r2SCAN+SOC predicts that lithium indium sulfide in P-4m2, No. 115 has a cell volume per atom of 23 Å3/atom. In experiments on LiInS2 (Pna21), the volume is 22.43 Å³/atom (diffraction). AM05 predicts that sodium hexafluorostannate in P-31m, No. 162 has an effective mass of electrons of 0.68 mₑ. BEEF-vdW gives ordered Al0.5In0.5Se in Cm, No. 8 a computed VBM–CBM gap of 0.0 eV. DFT-r2SCAN gives InSiTe3 in P-31m, No. 162 (remark: doubtful: it includes the strain energy of another functional's geometry) a formation energy of -0.3 eV/atom. rVV10 gives Hf2SnS6 in P-3m1, No. 164 (remark: without LO-TO splitting) a highest Γ-point phonon frequency of 339 cm⁻¹. SevenNet-l3i5 (machine-learned potential) predicts that ZrNbTiN3 in P-3m1 has a Voigt–Reuss–Hill shear modulus of 128.0 GPa, a polycrystalline Young's modulus (Hill) of 331.5 GPa, a C11 of 471.8 GPa, a C12 of 183.7 GPa, a C13 of 165.6 GPa and a C33 of 456.6 GPa. r2SCAN+rVV10 gives silicon diselenide in Ibam, No. 72 (P = 6 GPa) a cell volume per atom of 23 Å3/atom. Experiment gives SiSe2 (Ibam) at ambient pressure a volume of 28.28 Å³/atom (diffraction). OFR2 predicts that ScGaSe2O6F2 in Pm, No. 6 has a computed VBM–CBM gap of 3.1 eV. DFT-PBEsol predicts that ZrRuCoSi2 in I-4m2, No. 119 has a lowest Γ-point phonon frequency excluding acoustic modes (imaginary reported as negative) of 133.4 cm⁻¹, a phonon-limited in-plane resistivity ρab at 300 K of 24.01 μΩ·cm, a c-axis ρe-ph at 300 K of 10.93 μΩ·cm, a total EPC strength λ of 0.266 and an electron mean free path at 300 K of 8.146 nm. HISS predicts that BaCuGaSn2 in I4mm has a computed VBM–CBM gap of 0.0 eV. HSE06+D3(BJ) predicts that AgO2F6 in P-1, No. 2 (P = 1 GPa) (remark: doubtful: the cell isn't fully relaxed; without LO-TO splitting) has a highest Γ-point phonon frequency of 2013 cm⁻¹. DFT-r2SCAN predicts that ordered TiPtNiIn0.5Al0.5 in P-4m2, No. 115 (remark: without LO-TO splitting) has a highest Γ-point phonon frequency of 326 cm⁻¹. DFT-r2SCAN gives Ra2ZnF6 in P-3m1, No. 164 (same cell size and shape as Ba2ZnF6) a low-frequency dielectric constant of 10. DFT-r2SCAN gives VAu4 in C2/m, No. 12 an electronic density of states near the Fermi level (within about 0.4 eV) of 0.445 states/eV per atom and a highest spin magnetic moment among all atomic sites of 2.446 μB. Experiment gives VAu4 (I4/m) an ordered moment of 1 μB (for V, pulsed-field magnetization). PET-OMAD-S+D3(BJ) (machine-learned potential) gives KBeSb in P63/mmc, No. 194 a lowest Γ-point phonon frequency excluding acoustic modes (imaginary reported as negative) of 55.52 cm⁻¹. DFT-PBEsol predicts that NbLiCu4 in F-43m, No. 216 (remark: without LO-TO splitting) has a highest Γ-point phonon frequency of 373 cm⁻¹.